Relaxed structures from a DFT study of Fe on Ga's site in GaSb (F-43m)

They can include metastable forms, forms that only their symmetry keeps from distorting, and reference structures, such as a clean host or a free molecule. Many lattices were held, and may come from another functional.

A supercell with the defect (1 Fe, 31 Ga and 32 Sb atoms, charge -1, net moment 4 μB), relaxed in r2SCAN:
64
Lattice="0 12.2716 0 -12.2716 0 0 0 0 12.2716" pbc="T T T"
Fe -12.27 -0.001 0.002
Ga -6.137 0 0
Ga -9.218 3.061 0.033
Ga -6.137 6.133 0
Ga 0 6.137 0
Ga -3.058 9.211 0.034
Sb -10.771 1.512 1.502
Sb -4.589 1.533 1.528
Sb -7.666 4.606 1.534
Sb -1.531 4.594 1.532
Sb -10.738 7.68 1.533
Sb -4.607 7.664 1.533
Sb -7.682 10.739 1.527
Sb -1.499 10.762 1.5
Ga -9.221 0.023 3.051
Ga -12.242 3.062 3.057
Ga -6.132 3.061 3.062
Ga -9.207 6.14 3.066
Ga -3.065 6.131 3.064
Ga -6.14 9.21 3.062
Ga -0.032 9.211 3.056
Ga -3.051 12.247 3.051
Sb -7.67 1.532 4.6
Sb -1.528 1.533 4.589
Sb -10.738 4.607 4.606
Sb -4.6 4.599 4.601
Sb -7.67 7.674 4.601
Sb -1.533 7.667 4.605
Sb -10.743 10.739 4.589
Sb -4.6 10.74 4.6
Ga -6.137 -0.001 6.136
Ga 0.001 0 6.137
Ga -9.21 3.061 6.139
Ga -3.062 3.061 6.133
Ga -6.136 6.135 6.136
Ga -0.001 6.136 6.137
Ga -9.21 9.21 6.133
Ga -3.062 9.21 6.14
Sb -10.743 1.535 7.683
Sb -4.601 1.532 7.67
Sb -7.67 4.599 7.67
Sb -1.533 4.606 7.667
Sb -10.738 7.667 7.667
Sb -4.6 7.674 7.67
Sb -7.671 10.741 7.671
Sb -1.528 10.74 7.682
Ga -3.051 0.024 9.222
Ga -6.14 3.062 9.21
Ga -0.032 3.061 9.218
Ga -9.208 6.131 9.206
Ga -3.065 6.14 9.208
Ga -12.241 9.212 9.217
Ga -6.132 9.21 9.209
Ga -9.221 12.249 9.222
Sb -7.682 1.535 10.744
Sb -10.739 4.594 10.739
Sb -4.604 4.606 10.738
Sb -7.664 7.664 10.736
Sb -1.533 7.681 10.74
Sb -4.589 10.74 10.743
Sb -1.498 1.51 10.773
Sb -10.77 10.762 10.772
Ga -3.056 3.06 12.241
Ga -9.215 9.209 12.238

A supercell with the defect (1 Fe, 107 Ga and 108 Sb atoms, charge -1, net moment 4 μB), relaxed in r2SCAN:
216
Lattice="0 18.4074 0 -18.4074 0 0 0 0 18.4074" pbc="T T T"
Ga -12.282 0 0
Ga -6.124 0 -0.001
Fe 0 0.007 0
Ga -15.351 3.052 0.028
Ga -9.203 3.066 0
Ga -12.271 6.136 0.003
Ga 0 6.124 0
Ga -15.341 9.204 0
Ga -9.203 9.205 0
Ga -3.066 9.204 -0.001
Ga -6.136 12.273 0.003
Ga 0 12.284 0
Ga -9.203 15.342 0
Ga -3.055 15.357 0.028
Sb -16.901 1.501 1.507
Sb -10.74 1.532 1.534
Sb -4.588 1.529 1.534
Sb -13.804 4.602 1.533
Sb -7.668 4.6 1.534
Sb -1.531 4.584 1.531
Sb -16.875 7.667 1.533
Sb -10.737 7.671 1.535
Sb -4.601 7.667 1.534
Sb -13.808 10.74 1.534
Sb -7.671 10.737 1.535
Sb -1.533 10.74 1.533
Sb -16.876 13.822 1.532
Sb -10.74 13.807 1.534
Sb -4.604 13.805 1.533
Sb -13.82 16.877 1.535
Sb -7.667 16.874 1.533
Sb -1.503 16.907 1.503
Ga -15.348 0.035 3.059
Ga -9.203 0 3.066
Ga -18.378 3.052 3.055
Ga -12.273 3.069 3.07
Ga -6.127 3.06 3.059
Ga -15.339 6.132 3.068
Ga -9.201 6.135 3.066
Ga -3.059 6.126 3.059
Ga -12.273 9.206 3.066
Ga -6.133 9.203 3.066
Ga 0 9.204 3.066
Ga -15.348 12.282 3.059
Ga -9.205 12.274 3.066
Ga -3.068 12.276 3.067
Ga -12.28 15.347 3.06
Ga -6.133 15.34 3.069
Ga -0.028 15.357 3.054
Ga -3.056 18.371 3.056
Sb -13.798 1.533 4.61
Sb -7.668 1.534 4.601
Sb -1.534 1.529 4.588
Sb -16.875 4.602 4.605
Sb -10.737 4.603 4.602
Sb -4.599 4.599 4.6
Sb -13.807 7.67 4.601
Sb -7.669 7.669 4.602
Sb -1.534 7.667 4.601
Sb -16.874 10.74 4.601
Sb -10.739 10.738 4.602
Sb -4.601 10.737 4.601
Sb -13.808 13.807 4.6
Sb -7.671 13.805 4.602
Sb -1.533 13.805 4.604
Sb -16.873 16.877 4.588
Sb -10.739 16.873 4.601
Sb -4.608 16.876 4.609
Ga -12.268 0.001 6.139
Ga -6.139 -0.002 6.139
Ga 0.001 0 6.124
Ga -15.337 3.069 6.134
Ga -9.202 3.067 6.133
Ga -3.059 3.06 6.126
Ga -18.404 6.136 6.136
Ga -12.272 6.137 6.135
Ga -6.132 6.133 6.132
Ga -15.341 9.206 6.133
Ga -9.203 9.204 6.134
Ga -3.066 9.203 6.133
Ga -12.274 12.274 6.133
Ga -6.134 12.272 6.134
Ga -0.003 12.273 6.136
Ga -15.347 15.347 6.127
Ga -9.204 15.34 6.134
Ga -3.069 15.34 6.133
Sb -16.874 1.532 7.668
Sb -10.736 1.534 7.672
Sb -4.601 1.534 7.668
Sb -13.806 4.603 7.671
Sb -7.669 4.601 7.669
Sb -1.534 4.6 7.668
Sb -16.874 7.671 7.671
Sb -10.738 7.67 7.67
Sb -4.602 7.669 7.669
Sb -13.806 10.738 7.669
Sb -7.67 10.738 7.67
Sb -1.535 10.737 7.671
Sb -16.874 13.807 7.668
Sb -10.739 13.805 7.669
Sb -4.602 13.805 7.671
Sb -13.807 16.873 7.669
Sb -7.672 16.872 7.672
Sb -1.533 16.874 7.668
Ga -15.341 0 9.204
Ga -9.203 -0.001 9.203
Ga -3.066 0 9.203
Ga -12.273 3.067 9.205
Ga -6.133 3.067 9.202
Ga 0 3.066 9.203
Ga -15.341 6.135 9.205
Ga -9.203 6.135 9.203
Ga -3.066 6.135 9.201
Ga -12.273 9.204 9.204
Ga -6.134 9.204 9.203
Ga 0 9.205 9.203
Ga -15.34 12.274 9.202
Ga -9.203 12.273 9.203
Ga -3.066 12.274 9.205
Ga -12.273 15.34 9.202
Ga -6.134 15.34 9.204
Ga 0 15.342 9.203
Sb -13.807 1.534 10.74
Sb -7.672 1.534 10.736
Sb -1.534 1.532 10.74
Sb -16.874 4.6 10.74
Sb -10.739 4.601 10.739
Sb -4.602 4.603 10.737
Sb -13.806 7.669 10.739
Sb -7.67 7.67 10.738
Sb -1.534 7.671 10.737
Sb -16.873 10.737 10.737
Sb -10.738 10.738 10.738
Sb -4.602 10.738 10.739
Sb -13.806 13.805 10.737
Sb -7.669 13.805 10.739
Sb -1.534 13.807 10.74
Sb -16.875 16.874 10.741
Sb -10.736 16.872 10.736
Sb -4.601 16.873 10.739
Ga -12.268 -0.002 12.268
Ga -6.139 0.001 12.268
Ga 0 0 12.282
Ga -15.347 3.06 12.28
Ga -9.205 3.067 12.273
Ga -3.07 3.069 12.272
Ga -12.274 6.133 12.274
Ga -6.135 6.137 12.272
Ga -0.003 6.136 12.271
Ga -15.341 9.203 12.273
Ga -9.204 9.204 12.273
Ga -3.066 9.206 12.273
Ga -18.404 12.273 12.271
Ga -12.272 12.272 12.272
Ga -6.133 12.274 12.274
Ga -15.337 15.34 12.274
Ga -9.202 15.34 12.273
Ga -3.06 15.347 12.28
Sb -16.874 1.529 13.82
Sb -10.74 1.534 13.807
Sb -4.61 1.533 13.798
Sb -13.809 4.599 13.809
Sb -7.671 4.603 13.806
Sb -1.533 4.602 13.804
Sb -16.874 7.667 13.808
Sb -10.739 7.669 13.807
Sb -4.601 7.67 13.807
Sb -13.807 10.737 13.807
Sb -7.669 10.738 13.807
Sb -1.534 10.74 13.808
Sb -16.875 13.805 13.805
Sb -10.737 13.805 13.806
Sb -4.6 13.807 13.808
Sb -13.8 16.876 13.8
Sb -7.669 16.873 13.807
Sb -1.535 16.877 13.82
Ga -9.204 0 15.341
Ga -3.059 0.035 15.348
Ga -12.28 3.06 15.347
Ga -6.134 3.069 15.337
Ga -15.348 6.126 15.348
Ga -9.205 6.135 15.341
Ga -3.068 6.132 15.339
Ga -12.273 9.203 15.34
Ga -6.133 9.206 15.341
Ga 0 9.204 15.341
Ga -15.339 12.276 15.339
Ga -9.202 12.274 15.34
Ga -3.059 12.282 15.348
Ga -12.274 15.34 15.337
Ga -6.127 15.347 15.346
Ga -0.028 3.052 15.351
Ga -18.379 15.357 15.352
Ga -15.351 18.371 15.351
Sb -13.82 1.529 16.875
Sb -7.668 1.532 16.874
Sb -1.507 1.501 16.901
Sb -16.877 4.584 16.877
Sb -10.74 4.6 16.874
Sb -4.605 4.602 16.875
Sb -13.807 7.667 16.874
Sb -7.671 7.671 16.874
Sb -1.533 7.667 16.875
Sb -16.875 10.74 16.875
Sb -10.737 10.737 16.873
Sb -4.6 10.74 16.874
Sb -13.805 13.805 16.876
Sb -7.668 13.807 16.874
Sb -1.532 13.822 16.877
Sb -16.905 16.907 16.905
Sb -10.741 16.874 16.875
Sb -4.588 16.877 16.873
Ga -3.055 3.052 18.378
Ga -6.136 6.136 18.404
Ga -12.271 12.273 18.404
Ga -15.352 15.357 18.379

A supercell with the defect (1 Fe, 31 Ga and 32 Sb atoms, charge -1, net moment 4 μB), relaxed in HSE06 with r2SCAN's correction to the forces for the k-mesh:
64
Lattice="0 12.2056 0 -12.2056 0 0 0 0 12.2056" pbc="T T T"
Ga -9.157 3.046 0.028
Ga 0 6.101 0
Ga -3.05 9.156 0.028
Ga -6.103 12.204 0
Fe -0.003 12.199 0.005
Sb -10.683 1.522 1.519
Sb -4.57 1.524 1.525
Sb -7.622 4.584 1.524
Sb -1.525 4.568 1.523
Sb -10.68 7.638 1.521
Sb -4.585 7.621 1.525
Sb -7.637 10.682 1.525
Sb -1.53 10.679 1.525
Ga -9.158 0.032 3.046
Ga -12.183 3.043 3.044
Ga -6.101 3.048 3.048
Ga -9.159 6.106 3.047
Ga -3.047 6.1 3.047
Ga -6.106 9.158 3.048
Ga -0.023 9.158 3.046
Ga -3.049 12.178 3.047
Sb -7.623 1.526 4.583
Sb -1.524 1.522 4.569
Sb -10.681 4.58 4.579
Sb -4.575 4.576 4.576
Sb -7.63 7.63 4.576
Sb -1.524 7.624 4.582
Sb -10.68 10.683 4.566
Sb -4.582 10.68 4.583
Ga -6.102 0.003 6.102
Ga -9.159 3.047 6.106
Ga -3.046 3.047 6.101
Ga -12.204 6.102 6.104
Ga -6.103 6.103 6.103
Ga -9.159 9.16 6.1
Ga -3.046 9.159 6.106
Ga 0 12.203 6.103
Sb -10.68 1.523 7.637
Sb -4.583 1.526 7.623
Sb -7.631 4.578 7.63
Sb -1.522 4.58 7.627
Sb -10.681 7.628 7.625
Sb -4.574 7.63 7.63
Sb -7.62 10.682 7.621
Sb -1.524 10.683 7.639
Ga -3.05 0.032 9.16
Ga -6.106 3.049 9.157
Ga -0.025 3.04 9.166
Ga -9.16 6.102 9.158
Ga -3.046 6.106 9.159
Ga -12.18 9.165 9.165
Ga -6.1 9.158 9.157
Ga -9.153 12.182 9.156
Sb -7.634 1.526 10.681
Sb -1.529 1.519 10.692
Sb -10.68 4.568 10.682
Sb -4.583 4.584 10.68
Sb -7.623 7.624 10.68
Sb -1.523 7.638 10.683
Sb -10.676 10.693 10.683
Sb -4.568 10.681 10.681
Ga -3.051 3.048 12.178
Ga -6.104 6.103 12.204
Ga -9.158 9.162 12.175

A supercell with the defect (1 Fe, 31 Ga and 32 Sb atoms, charge -1, net moment 4 μB), relaxed in PBEsol with r2SCAN's correction to the forces for the k-mesh:
64
Lattice="0 12.2541 0 -12.2541 0 0 0 0 12.2541" pbc="T T T"
Ga -6.127 0.002 0
Fe 0 0.013 0
Ga -9.214 3.045 0.038
Ga -6.127 6.127 0
Ga 0 6.128 0
Ga -3.041 9.21 0.034
Sb -10.779 1.464 1.475
Sb -4.58 1.533 1.525
Sb -7.659 4.597 1.531
Sb -1.528 4.583 1.528
Sb -10.724 7.671 1.53
Sb -4.593 7.658 1.529
Sb -7.67 10.723 1.525
Sb -1.463 10.789 1.463
Ga -9.206 0.017 3.048
Ga -12.217 3.045 3.041
Ga -0.034 9.21 3.041
Ga -3.041 12.231 3.041
Ga -6.123 3.058 3.057
Ga -9.194 6.132 3.061
Ga -3.059 6.121 3.059
Ga -6.129 9.195 3.057
Sb -7.66 1.532 4.593
Sb -1.524 1.533 4.58
Sb -10.723 4.597 4.595
Sb -4.594 4.593 4.594
Sb -7.659 7.664 4.594
Sb -1.529 7.658 4.593
Sb -10.728 10.723 4.584
Sb -4.59 10.725 4.59
Ga 0 0.002 6.127
Ga -9.198 3.058 6.132
Ga -3.057 3.058 6.123
Ga -6.127 6.128 6.127
Ga 0 6.127 6.127
Ga -9.197 9.195 6.125
Ga -3.057 9.195 6.129
Ga -6.127 12.252 6.127
Sb -10.729 1.533 7.673
Sb -4.593 1.532 7.66
Sb -7.659 4.593 7.659
Sb -1.531 4.597 7.659
Sb -10.724 7.658 7.661
Sb -4.594 7.664 7.659
Sb -7.663 10.725 7.663
Sb -1.525 10.723 7.67
Ga -3.048 0.017 9.206
Ga -0.038 3.045 9.214
Ga -6.132 3.058 9.197
Ga -9.196 6.121 9.196
Ga -3.061 6.132 9.194
Ga -12.22 9.21 9.214
Ga -6.125 9.195 9.197
Ga -9.214 12.231 9.214
Sb -7.673 1.533 10.729
Sb -10.726 4.583 10.726
Sb -4.595 4.597 10.723
Sb -7.661 7.658 10.724
Sb -1.53 7.671 10.724
Sb -4.584 10.723 10.728
Sb -1.475 1.464 10.779
Sb -10.791 10.789 10.791
Ga -3.041 3.045 12.217
Ga -9.214 9.21 12.22
